{"formula": "La₂PdZn", "sg": "Amm2", "xc": "r²SCAN", "density of states within about 0.2 eV of the Fermi level [states/eV per atom]": 0.979, "mean Fermi velocity [10⁵ m/s]": 2.643, "Drude plasma energy (mean over directions) [eV]": 2.925, "resistivity times mean free path, ρλ (mean over directions) [10⁻¹⁶ Ω m²]": 19.76}
{"formula": "Co₄MoTi₅", "sg": "P4/mmm", "case": "-0.75% (110) biaxial strain", "xc": "HSE06", "density of states within about 0.2 eV of the Fermi level [states/eV per atom]": 0.660, "energy relative to the unstrained cell [meV/atom]": 1.313, "mean in-plane stress, positive in tension [GPa]": -2.295}
{"formula": "CoGeY₂", "sg": "Amm2", "xc": "PBEsol", "density of states within about 0.2 eV of the Fermi level [states/eV per atom]": 0.968, "mean Fermi velocity [10⁵ m/s]": 2.276, "shear modulus (Hill average) [GPa]": 30.32, "Young's modulus (Hill average) [GPa]": 81.36, "Poisson's ratio (Hill average)": 0.342, "longitudinal speed of sound in a polycrystal [km/s]": 4.499}
{"formula": "CSi₃", "sg": "R-3m", "xc": "LDA", "volume [Å³/atom]": 14.1}
{"formula": "gallium niobate (GaNbO₄)", "sg": "F-43m", "xc": "PBEsol", "Poisson's ratio (Hill average)": 0.412, "longitudinal speed of sound in a polycrystal [km/s]": 6.745, "transverse speed of sound in a polycrystal [km/s]": 2.609, "elastic Debye temperature [K]": 301.2}
{"formula": "lanthanum niobate (LaNbO₄)", "sg": "I4₁/amd", "experimental value": "LaNbO4 (C2/c): volume = 13.85 Å³/atom (diffraction)", "xc": "PBEsol", "volume [Å³/atom]": 16.2}
{"formula": "In3Al3NP5", "sg": "P3m1", "case": "at 4.5 GPa", "xc": "PET-OMat-S (machine-learned potential)", "remark": "without LO-TO splitting", "highest zone-center phonon frequency [cm-1]": 523}
{"formula": "CdTe₃Zn₂", "sg": "Cc", "case": "+1.5% (001) biaxial strain, out-of-plane dimension fixed", "xc": "r²SCAN", "remark": "without LO-TO splitting", "highest zone-center phonon frequency [cm-1]": 168}
{"formula": "HfO₈Pb₃", "sg": "Immm", "xc": "SCAN+rVV10", "remark": "doubtful: the cell and its end members may not have kept one structure", "energy of mixing from PbO2 and HfO2 in the P42/mnm structure [meV/atom]": 22.03}
{"formula": "CoCu₂NPd", "sg": "P4/mmm", "case": "-4.5% (001) biaxial strain, out-of-plane dimension fixed", "xc": "PBEsol", "lowest optical phonon at the zone centre (negative if imaginary) [cm⁻¹]": 151.0}
{"formula": "MnNb₁₀Re", "sg": "I4/mmm", "xc": "PBEsol", "lowest optical phonon at the zone centre (negative if imaginary) [cm⁻¹]": 75.11}
{"formula": "CuInNi₂", "sg": "P4/mmm", "xc": "LDA", "lowest optical phonon at the zone centre (negative if imaginary) [cm⁻¹]": 129.7}
{"formula": "AgCo₄Ti", "sg": "F-43m", "xc": "PBEsol", "remark": "doubtful", "net magnetic moment [μB/atom]": 0.75}
{"formula": "Sc2GeSb2Te7", "sg": "P-3m1", "case": "+1% biaxial strain in the (0001) plane", "xc": "rVV10", "energy relative to the unstrained cell [meV/atom]": 1.414, "mean in-plane stress, positive in tension [GPa]": 0.701}
{"formula": "Hg₃MgNiRh", "sg": "C2/m", "case": "at p = 4 GPa", "xc": "MACE-MPA-0 (machine-learned potential)", "remark": "without LO-TO splitting", "highest zone-center phonon frequency [cm-1]": 297}
{"formula": "NS2O", "sg": "P-1", "case": "at 6 GPa", "xc": "r²SCAN+D3(BJ)", "lattice constant a [Å]": 3.645, "lattice constant b [Å]": 7.341, "lattice constant c [Å]": 9.706, "density [g/cm³]": 2.695, "mean distance to the nearest neighbour [Å]": 1.531, "shortest distance from O to its first shell of neighbours [Å]": 1.468}
{"formula": "rock-salt AlP", "sg": "Fm-3m", "xc": "HSE06", "remark": "doubtful: it includes the strain energy of another functional's geometry", "energy relative to the zinc blende structure [meV/atom]": 363.6}
{"formula": "NTiZr₂", "sg": "Immm", "xc": "PET-MAD-S 1.6 (machine-learned potential)", "lowest optical phonon at the zone centre (negative if imaginary) [cm⁻¹]": 156.4}
{"formula": "CsGaH₄", "sg": "F-43m", "xc": "PBEsol+D3(BJ)", "formation energy [eV/atom]": -0.23}
{"formula": "Al₂BaO₆Sn", "sg": "R-3", "xc": "PBEsol", "bulk modulus [GPa]": 110}
{"formula": "CuNaS", "sg": "F-43m", "xc": "HSE06", "formation energy [eV/atom]": -0.59}
{"formula": "FNaRaS", "sg": "P4/nmm", "xc": "HSE06", "volume [Å³/atom]": 24.0}
{"formula": "V6GeSn5", "sg": "P3m1", "xc": "MS-B86bl", "remark": "doubtful: the run may have ended in a false, metastable or unconverged electronic or spin state", "density of states within about 0.4 eV of the Fermi level [states/eV per atom]": 0.806, "spin polarisation near the Fermi level [%]": 8.54, "largest spin moment on one atom [μB]": 2.001}
{"formula": "CaF₆MgRb₂", "sg": "Fm-3m", "xc": "HSE06+BSE", "binding energy of the lowest direct exciton [eV]": 1.430, "refractive index at 589 nm with excitons": 1.515}